Q: What does HSE06@PBE give for WMoSe4 (tungsten molybdenum selenide) (Pmma, #51) (-1% biaxial strain in the (100) plane)?
A: The theoretical minimum direct energy gap is 1.410 eV.
Measurements on unstrained WMoSe4 (alloy, P63/mmc) find a smallest direct gap of 1.6 eV (80 K, reflectance).

Task: estimate the DFT-PBE result for VCr3C4 (vanadium chromium carbide) (Pmmm, #47).
Answer: lattice parameter a 2.905 Å, unit cell dimension b 4.110 Å, c 5.790 Å, ρ 6.125 g cm⁻³ and average nearest-neighbor distance 2.043 Å